compound & symmetry & case & functional & result & experiment \\
\hline
HfZr3O8 & Amm2 & -1.5% biaxial strain in the (001) plane & DFT (PBEsol) & calculated smallest direct gap 4.234 eV & - \\
Cu2ZnGeTe4 & I-4 & -1.6% biaxial strain in the (001) plane & HSE06 hybrid DFT & calculated smallest direct gap 0.674 eV & - \\
Mg3 S3 Se4 Zn4 & Imm2 & -1.5% biaxial strain parallel to (001) & vdW-DF-cx & calculated smallest direct gap 1.936 eV & - \\
Ti3Co2Ge2Si & Cmcm & - & DFT (PBE) & net magnetic moment 0.0 μB/atom & - \\
CoMg & P-6m2 & - & DFT (PBEsol) & density of states within about 0.2 eV of the Fermi level 1.277 states/eV per atom; mean Fermi velocity 2.467 10⁵ m/s; spin polarisation near the Fermi level -64.03 %; largest spin moment on one atom 1.382 μB & - \\
Ca2 Nb1 O6 Sn1 & I4/m & - & r2SCAN meta-GGA & volume 13 Å³/atom & - \\
cubic double perovskite BYNO & - & - & DFT (PBEsol) & calculated smallest direct gap 3.036 eV & band gap = 3.8 eV (powder, diffuse reflectance) \\
Ge2 In1 S5 Sb1 & - & atomically thin sheet & DFT (PBE) & calculated band gap 0.9 eV & - \\
LiI & P63mc & -1.5% biaxial strain in the (0001) plane & DFT (PBE) & hole mass (harmonic mean over directions) 0.931 m_e & - \\
Al2 As1 Ga2 N3 & Pm & -2% [100] uniaxial strain & DFT (PBEsol) & density of states within about 0.2 eV of the Fermi level 0.041 states/eV per atom; energy relative to the unstrained cell 3.717 meV/atom; uniaxial stress, positive in tension -4.483 GPa & - \\
Mn2 O6 Sn1 Ti1 & R3 & - & DFT-LDA & hole mass (harmonic mean over directions) 1.374 m_e; largest spin moment on one atom 4.361 μB & - \\
Ba1 O6 Pb1 Ti2 & P4/mmm & -1.5% biaxial strain parallel to (001) & DFT (PBEsol) & energy relative to the unstrained cell 6.538 meV/atom; mean in-plane stress, positive in tension -5.685 GPa & - \\
LaTaO4 & P2/c & +1% uniaxial strain along [001], other dimensions held & r2SCAN meta-GGA & hole mass (harmonic mean over directions) 1.910 m_e; energy relative to the unstrained cell 1.130 meV/atom; uniaxial stress, positive in tension 2.612 GPa & - \\
ordered Ba₀.₇₅Sr₀.₂₅Te & Pm3̄m & +2% [110] uniaxial strain & r2SCAN meta-GGA & lowest optical phonon at the zone centre (negative if imaginary) 43.06 cm⁻¹; mean electronic relative permittivity 5.295; long-wavelength refractive index (mean over directions) 2.301 & - \\
anti-K2NiF4-type Sr₄Sb₂O & - & - & DFT-LDA & calculated smallest direct gap 0.995 eV & - \\
Co1 Ni2 Si6 & Immm & +2.25% biaxial strain parallel to (001) & DFT-LDA & volume 13 Å³/atom & - \\